Calculated properties

## CdZnSSe (P3m1)
PBE0 results
calculated band gap: 2.39 eV
measured: Cd0.5Zn0.5S0.5Se0.5 (wurtzite, P63mc): band gap = 2.43 eV (film, 300 K, optical transmission)

## Mg2Cd2SeTe3 (Fmm2), +2.4% isotropic strain within the (001) plane
HSE06@PBE results
calculated band gap: 2.06 eV

## Cu2InAlSe4 (P-3m1)
PBE+U results
calculated band gap: 0.74 eV

## wurtzite aluminium phosphide, -1.2% isotropic strain within the (11-20) plane
LDA results
calculated band gap: 1.53 eV
measured: unstrained AlP (zincblende, F-43m): band gap = 2.42 eV (300 K, indirect)

## InScN2 (P3m1)
GW (G0W0@PBE) results
calculated band gap: 2.21 eV

## Ga2AlN3 (P3m1), +1.5% isotropic strain within the (0001) plane
HSE06@PBE results
calculated band gap: 3.48 eV
measured: Ga2AlN3 (alloy, P63mc): band gap = 4.09 eV (film, photoluminescence peak)

## InGaTe2 (P-6m2)
HSE06@PBE results
calculated band gap: 0.75 eV

## OsFe3B8 (Amm2), keeping the OsRu3B8 lattice
rev-vdW-DF2 results
calculated band gap: 0.00 eV

## HfSSe (P3m1)
rev-vdW-DF2 results
calculated band gap: 0.57 eV

## Hf2VC3 (P21/m)
r²SCAN results
calculated band gap: 0.00 eV

## SnSi4C3Ge2 (R3m), at 6 GPa
WC results
calculated band gap: 0.00 eV

## PdNiGeSi (Pmn21), -0.5% biaxial strain in the (100) plane
GGA-PBE results
calculated band gap: 0.00 eV

## TaNbN2 (Imm2)
HSE results
calculated band gap: 0.85 eV

## K2NiF4-type distrontium titanate
RPBE results
calculated band gap: 2.09 eV
measured: band gap = 3.52 eV (powder, 295 K, diffuse reflectance)

## PbSi2C3 (Imm2), [010] axis strained uniaxially by +2.4%
GGA-PBE results
calculated band gap: 0.55 eV

## HfZrN2I2, sheet
GGA-PBEsol results
calculated band gap: 0.72 eV